Br4NiRbTl in P2_1/m / r2SCAN+U+rVV10 shifted to the HSE06 gap / n (λ = 589 nm, E at 30° to a) 1.93 / n(589 nm, E nearly ⊥ ac) 1.94 / principal index of refraction at λ = 589 nm with vibration direction 8° from c 2.03
Br14FeZr6 in Cmce / r2SCAN+rVV10 shifted to the HSE06 gap / refractive index for 589 nm light polarised parallel to the a-axis 2.74 / n_b(589 nm) 2.68 / real part of the refractive index for E ∥ c at 589 nm 2.72
GeRbSe3Y in P2_1/m / r2SCAN+rVV10 shifted to the HSE06 gap / principal index of refraction at λ = 589 nm with vibration direction 25° from c 2.53 / n (λ = 589 nm, E at 45° to a) 2.64 / n_b(589 nm) 3.93
Br6CdRbRu in C2 / r2SCAN+rVV10 shifted to the HSE06 gap / index of refraction for 589 nm light polarized perpendicular to the bc-plane 1.94 / real part of the refractive index for E ∥ c at 589 nm 2.25 / n_b(589 nm) 2.46
double perovskite Ca2NbO6Sc / r2SCAN shifted to the HSE06 gap / principal index of refraction at λ = 589 nm with vibration direction 59° from c 2.10 / n (λ = 589 nm, E at 24° to a) 2.12 / n_b(589 nm) 2.12
O5PdSrV in P-1 / r2SCAN shifted to the HSE06 gap / principal index of refraction at λ = 589 nm with vibration direction 12° from c 3.10 / n (λ = 589 nm, E at 42° to a) 2.30 / real part of the refractive index at 589 nm with the electric field 15° off the b axis 2.61
SO2 in Aea2 / r2SCAN+rVV10 shifted to the HSE06 gap / refractive index for 589 nm light polarised parallel to the a-axis 1.73 / n_b(589 nm) 1.77 / real part of the refractive index for E ∥ c at 589 nm 1.59 [measured: SO2 (Aea2): refractive index 1.48 (film, at 670 nm, 85 K, two-angle laser interferometry)]
H2KN in P2_1/m / r2SCAN+rVV10 shifted to the HSE06 gap / n_b(589 nm) 1.58 / refractive index at 589 nm normal to the ab plane 1.62 / refractive index for 589 nm light polarised parallel to the a-axis 1.68
Na(H2SeO3)(HSeO3) in Pc / r2SCAN shifted to the HSE06 gap / n_b(589 nm) 1.64 / n (λ = 589 nm, E at 3° to a) 1.75 / n (λ = 589 nm, E nearly ⊥ ab) 1.79
Ag2CdSSnTe3 in Cm / r2SCAN+rVV10 shifted to the HSE06 gap / refractive index for 589 nm light polarised parallel to the a-axis 2.82 / n_b(589 nm) 2.98 / refractive index at 589 nm normal to the ab plane 3.59
Cl6CoSbTl in P312 / r2SCAN+U+rVV10 shifted to the HSE06 gap / real part of the refractive index at 589 nm with the electric field perpendicular to c 2.07 / real part of the refractive index for E ∥ c at 589 nm 2.03
GdCoTeO6 in P-31c / r2SCAN+U shifted to the HSE06 gap / real part of the refractive index at 589 nm with the electric field perpendicular to c 2.08 / real part of the refractive index for E ∥ c at 589 nm 2.00
AgBr8Cs3Mn2 in P-3m1 / r2SCAN+U+rVV10 shifted to the HSE06 gap / real part of the refractive index at 589 nm with the electric field perpendicular to c 1.80 / real part of the refractive index for E ∥ c at 589 nm 1.84
KNa5P2 in Immm / r2SCAN+rVV10 shifted to the HSE06 gap / refractive index for 589 nm light polarised parallel to the a-axis 2.71 / n_b(589 nm) 2.64 / real part of the refractive index for E ∥ c at 589 nm 2.92
BeF5Mo in C2/c / r2SCAN+U shifted to the HSE06 gap / n_b(589 nm) 1.51 / principal index of refraction at λ = 589 nm with vibration direction 30° from c 1.51 / n (λ = 589 nm, E at 59° to a) 1.55
C7H7NO4 in Pna2_1 / r2SCAN+rVV10 shifted to the HSE06 gap / refractive index for 589 nm light polarised parallel to the a-axis 1.93 / n_b(589 nm) 2.00 / real part of the refractive index for E ∥ c at 589 nm 1.65